Computed values

| Formula | Space group | Case | Theory | Result | expt. |
|---|---|---|---|---|---|
| CsLa4Zn2GeAsO5 | P21/m | - | DFT (r2SCAN) | cell volume per atom 20.5 Å³ per atom | - |
| Ru4AlSi3 | P4/mmm | - | DFT (r2SCAN) | cell volume per atom 12.5 Å³ per atom | - |
| ZrCrSi | P4/nmm | - | DFT (r2SCAN) | crystal density 5.72 g cm⁻³; formation energy with respect to competing phases -4 meV per atom; atomization energy per atom 5.27 eV atom⁻¹; total DOS at the Fermi energy 0.38 per eV per atom | - |
| ThAu2TlAl | P4/nmm | - | DFT (r2SCAN) | formation energy from the elements -0.55 eV atom⁻¹ | - |
| beta-gallium(II) sulfide | P6_3/mmc | - | r2SCAN+rVV10 | cell volume per atom 21.5 Å³ per atom | volume = 21.57 Å³/atom (diffraction) |
| ZrWMn | Imma | - | DFT (r2SCAN) | G 79 GPa; elastic modulus 206 GPa | - |
| ScB3C3 | P-62m | - | r2SCANh | net magnetic moment μ 0.00 μB/atom | - |
| Li4SrSi2S2 | P-3m1 | - | DFT (r2SCAN) | cell volume per atom 18.9 Å³ per atom | - |
| Ta8SeS | P21/m | - | DFT (r2SCAN) | cell volume per atom 18.1 Å³ per atom | - |
| CsInO2 | R-3m | (10-11)-oriented surface | DFT (r2SCAN) | surface energy per unit area 0.25 J/m^2 | - |
| Cu2MgTiO4 | C2/m | - | hybrid DFT (HSE06) | net magnetic moment μ 0.00 μB/atom | - |
| Y6Ni23 | Fm-3m | (311)-oriented surface | DFT (r2SCAN) | surface energy per unit area 2.02 J/m^2 | - |
| TlTaF6 | Ia-3 | - | hybrid DFT (HSE06) | calculated Eg (direct) 6.19 eV | - |
| NiZn3 | I4/mmm | (110)-oriented surface, ISPIN = 1 | DFT (r2SCAN) | surface energy per unit area 1.41 J/m^2 | - |
| GaSeBr | P3m1 | (11-22)-oriented surface | r2SCAN+D4 | surface energy per unit area 0.36 J/m^2 | - |
| Zr3Co | Pnma | - | DFT (r2SCAN) | cell volume per atom 20.1 Å³ per atom | Zr3Co (Cmcm): volume = 19.83 Å³/atom (diffraction) |